Calculated properties

[HSE06@PBE] γ-Si3N4: theoretical band gap = 4.74 eV [measured: band gap = 4.8 eV (c (cubic))]
[PET-MAD-S 1.6 (machine-learned potential)] InGa2Al2Sb5 (R3m): formation energy = -0.23 eV/atom
[PET-OMat-S (machine-learned potential)] Ta2VO6 (P-421m): bulk modulus = 176 GPa
[r²SCAN] CsCl-type LiAu (Pm-3m): volume = 14.7 Å³/atom
[LAK] Sr2ZrSnO6 (P4/mcc) (remark: doubtful: it includes the strain energy of another functional's geometry): formation energy = -3.12 eV/atom
[PBEsol] Ti4Al2CN (P-3m1), (10-10) in-plane biaxial strain of -1.2%: density of states within about 0.2 eV of the Fermi level = 0.442 states/eV per atom, energy relative to the unstrained cell = 4.331 meV/atom, mean in-plane stress, positive in tension = -4.377 GPa
[LDA] W3Pt (Pm-3m): elastic constant C44 = 207.6 GPa, Poisson's ratio (Hill average) = 0.323, longitudinal speed of sound in a polycrystal = 5.096 km/s, transverse speed of sound in a polycrystal = 2.607 km/s, elastic Debye temperature = 351.6 K
[r²SCAN] Ta2O5 (Pmm2), +2.25% shear strain between [001] and [100]: hole mass (harmonic mean over directions) = 1.812 m_e, energy relative to the unstrained cell = 1.504 meV/atom, shear stress = 1.718 GPa
[PW91] ScInSe2Te, 2D slab: theoretical band gap = 0.34 eV
[PBEsol] YCoGa5 (P4/mmm) (remark: without LO-TO splitting): highest zone-center phonon = 253 cm-1
[PBE+D3] wurtzite CdSe: theoretical smallest direct gap = 0.795 eV [measured: band gap = 1.7 eV (hexagonal)]
[PBEsol] trigonal Li2ZrF6, (0001) in-plane biaxial strain of +0.5% (remark: doubtful): hole mass (harmonic mean over directions) = 2.138 m_e
[r²SCAN] CuPt-ordered In2PAs (R3m), ε_[0001] = +1%, uniaxial: volume = 27.2 Å³/atom
[r²SCAN] Nb2WTiO8 (Pm), (001) in-plane biaxial strain of -0.8%: density of states within about 0.4 eV of the Fermi level = 0.437 states/eV per atom, mean in-plane stress, positive in tension = -2.152 GPa
[rSCAN] Ni3Ga (Pm-3m), on the lattice of Ni3Si: density of states within about 0.2 eV of the Fermi level = 0.576 states/eV per atom, mean Fermi velocity = 3.159 10⁵ m/s, spin polarisation near the Fermi level = -60.49 %, largest spin moment on one atom = 0.369 μB
[PW91] KPb2SbF2 (P-6m2), P = 2 GPa: volume = 24.6 Å³/atom
[mBJ] Mg2SSe (Cm): theoretical band gap = 4.31 eV
[rev-vdW-DF2] NiSe (R3m): volume = 15.9 Å³/atom [measured: NiSe (P63/mmc): volume = 15.51 Å³/atom (diffraction)]
[PBE] YInTe2Cl2, sheet, +2.4% biaxial strain in its plane: hole mass (harmonic mean over directions) = 0.767 m_e, energy relative to the unstrained cell = 5.329 meV/atom, mean in-plane stress, positive in tension = 0.678 N/m
[MACE-MPA-0 (machine-learned potential)] Mg3Cu3As4 (P-43m): formation energy = -0.18 eV/atom
[HSE06] LaSc3O6 (P3m1), keeping the LaY3O6 lattice: theoretical smallest direct gap = 4.580 eV
[PET-OMat-S+D3(BJ) (machine-learned potential)] Hg2SSe (P-4m2): shear modulus (Hill average) = 15.66 GPa, Young's modulus (Hill average) = 42.68 GPa, elastic constant C11 = 80.19 GPa, elastic constant C12 = 30.00 GPa, elastic constant C13 = 45.92 GPa, elastic constant C33 = 62.90 GPa
[GFN1-xTB (tight binding)] InGaN2 (Pmn21), (001) in-plane biaxial strain of -1%: energy relative to the unstrained cell = 1.617 meV/atom, mean in-plane stress, positive in tension = -1.778 GPa
[PBEsol] Zn2Sc3AlO8 (R-3m), (0001) in-plane biaxial strain of +1%: strain normal to the (0001) plane = -0.668 %